DFT results

When ordered Sc<sub>0.5</sub>Al<sub>0.5</sub>N in P4/mmm, #123 (+2% axial strain in the [100] direction) is calculated with GGA-PBEsol, the lattice parameter c is 4.284 angstrom, the mass density is 4.126 g/cc, the average nearest-neighbor distance is 2.142 angstrom, the shortest Al nearest-neighbour distance is 2.142 angstrom, the distance from aluminum to the furthest atom in its first coordination sphere is 2.167 angstrom and the mean lateral strain ε<sub>lat</sub> is -0.346 %.

We ran GGA-PBEsol on AgRu in P-6m2 and found that its cell volume per atom is 14.9 Å^3/atom.

When TiVSi in R3m, #160 (at a pressure of 6 GPa) is calculated with GGA-PBEsol, the volume change is -3.959 %.

When GaAs in P6<sub>3</sub>/mmc, #194 is calculated with PBE+D3(BJ), the cell volume per atom is 19.0 Å^3/atom. Experimentally, GaAs (F-43m) has a volume of 22.59 Å³/atom (diffraction).

We ran PBE0@PBE on ZrCl<sub>4</sub> in P2/c, #13 (-3% axial strain in the [010] direction) and found that its theoretical minimum direct band gap is 5.857 eV.

We ran MACE-MPA-0 (machine-learned potential) on InScAl<sub>4</sub>N<sub>6</sub> in P3m1, #156 and found that its cell volume per atom is 12.1 Å^3/atom.

When Sn<sub>5</sub>Bi<sub>3</sub> in R3m, #160 is calculated with PW91, the density of states N(E) averaged over approximately E<sub>F</sub> ± 0.2 eV is 0.503 states/eV per atom.

We ran PET-OMat-S (machine-learned potential) on Pb3AsPO8 in R3m (at 2 GPa) and found that its cell volume per atom is 14.3 Å^3/atom.

We ran GGA-PBE on ordered Cd<sub>0.5</sub>Hg<sub>0.5</sub>O in P4/mmm, #123 (+2.25% axial strain in the [100] direction) and found that its theoretical energy gap is 0.00 eV.

We ran GGA-PBE on BaSrIrO<sub>4</sub> in I4mm, #107 (-3% axial strain in the [100] direction) and found that its density of states N(E) averaged over approximately E<sub>F</sub> ± 0.2 eV is 0.414 states/eV per atom, its E(ε) − E(0) is 1.525 meV/atom and its uniaxial stress (tension positive) is -2.605 GPa.

When RbCuInN<sub>2</sub> in P-4m2, #115 is calculated with GGA-PBEsol, the density of states N(E) averaged over approximately E<sub>F</sub> ± 0.2 eV is 0.903 states/eV per atom.

When CoNbO<sub>4</sub> in Cmmm, #65 (at a pressure of 10 GPa) is calculated with GGA-PBEsol, the cell volume per atom is 9.7 Å^3/atom. Measurements on CoNbO4 (C2/m) at ambient pressure find a volume of 11.76 Å³/atom (diffraction).

When ordered Zr<sub>0.25</sub>Ti<sub>0.75</sub>Si in Pmm2, #25 (at a pressure of 10 GPa) is calculated with MACE-MPA-0 (machine-learned potential) (remark: doubtful: it relaxed to a cell whose proportions differ from the given one's by over 8%), the cell volume per atom is 14.1 Å^3/atom.

When BrF<sub>3</sub> in Cmc2<sub>1</sub>, #36 is calculated with PBE0, the theoretical minimum direct band gap is 4.758 eV.

When NbTiAlC in P3m1, #156 is calculated with PET-OMAD-S (machine-learned potential), the Voigt–Reuss–Hill shear modulus is 105.9 GPa, the modulus of elasticity (Hill average) is 255.8 GPa, the maximum zone-centre phonon frequency ω<sub>max</sub> of the modelled cell is 668.4 cm^-1, the ΔE vs. P-3m1 order is -8.741 meV/atom, the Hill-averaged Poisson ratio is 0.208 and the polycrystalline longitudinal elastic wave velocity v<sub>l</sub> is 7.325 km/s.

We ran GGA-PBE on FeCoB in Cm, #8 (+1.6% axial strain in the [010] direction) and found that its density of states N(E) averaged over approximately E<sub>F</sub> ± 0.4 eV is 0.812 states/eV per atom, its spin polarization near E<sub>F</sub> is -34.80 % and its largest on-site spin moment is 2.015 μB.

When LaLuO<sub>3</sub> in P2<sub>1</sub>/m, #11 is calculated with GGA-PBEsol, the lattice constant a is 5.798 angstrom, the b is 3.729 angstrom, the lattice parameter c is 6.566 angstrom, the mass density is 8.467 g/cc, the average nearest-neighbor distance is 2.238 angstrom and the β (conventional cell) is 90.70 degrees.

When a sheet of GeSe (+0.8% biaxial strain in its plane) is calculated with HSE06@PBE, the valence band maximum below the vacuum level is 4.54 eV.

When TiPdSi2 in Pmc21 (-2.4% uniaxial strain along [001]) is calculated with GGA-PBE, the theoretical energy gap is 0.00 eV.

We ran GGA-PBE on ordered Zr<sub>0.5</sub>Ti<sub>0.5</sub>O<sub>2</sub> in Pmn2<sub>1</sub>, #31 (+1% biaxial strain parallel to (001)) and found that its conduction-band effective mass is 0.96 m_e.

We ran PET-OMat-S (machine-learned potential) on NbSiC<sub>2</sub> in P3m1, #156 and found that its Voigt–Reuss–Hill shear modulus is 55.87 GPa, its modulus of elasticity (Hill average) is 152.3 GPa, its elastic modulus C<sub>11</sub> is 313.4 GPa, its elastic modulus C<sub>12</sub> is 111.2 GPa, its elastic modulus C<sub>13</sub> is 109.7 GPa and its elastic modulus C<sub>33</sub> is 387.6 GPa.

When La2Au2MgSn in P3m1 is calculated with GGA-PBE, the cell volume per atom is 26.8 Å^3/atom.

We ran GGA-PBE on TaNbP2 in P-6m2 (at 4 GPa) (remark: without LO-TO splitting) and found that its highest phonon wavenumber at q = 0 (without LO–TO splitting) is 405 cm^-1.

We ran r²SCAN on InAs in P6<sub>3</sub>/mmc, #194 and found that its E<sub>form</sub> is -0.11 eV atom⁻¹. Experiment gives InAs (F-43m) a formation enthalpy of -58.6 kJ/mol (298 K).